Calculated properties

| formula | symmetry | system | functional | V/N [Å3/atom] | expt. |
|---|---|---|---|---|---|
| trigonal LaAuZnSb2 | P3m1 | - | DFT (PBEsol) | 26.8 | - |
| W10AgAu | C2/m | - | DFT (PBEsol) | 15.9 | - |
| trigonal Ge3Ga3Sb3SeS2 | P31m | uniaxially strained by +2% along [11-20] | MACE-MPA-0+D3(BJ) (machine-learned potential) | 26.6 | - |
| hexagonal Au5In | P-62m | - | DFT-LDA | 17.2 | - |
| rhombohedral ScAl2CNO | R-3m | uniaxially strained by +1.5% along [11-20] | r²SCAN+rVV10 | 11.2 | - |
| SrSiO3 | Pm-3m | at 15 GPa | r2SCAN meta-GGA | 9.2 | SrSiO3 (C2/c) at ambient pressure: volume = 14.87 Å³/atom (293 K, diffraction) |
| orthorhombic ordered Zn0.5Cd0.5Te | Pmc21 | - | HSE06 hybrid DFT | 32.0 | - |
| rhombohedral NaYBi2O6 | R3 | - | DFT (PBEsol) | 14.9 | - |
| monoclinic ordered Al0.5In0.5P0.25As0.25Sb0.5 | Cm | uniaxially strained by -1% along [100] | HSE06 hybrid DFT | 27.8 | - |
| cubic Ru7Pd | Im-3m | - | HSEsol | 13.5 | - |
| tetragonal AuPd2 | I4/mmm | - | r2SCAN meta-GGA | 15.8 | - |
| NbTa5C6 | P-3m1 | - | PET-OMat-S (machine-learned potential) | 11.3 | - |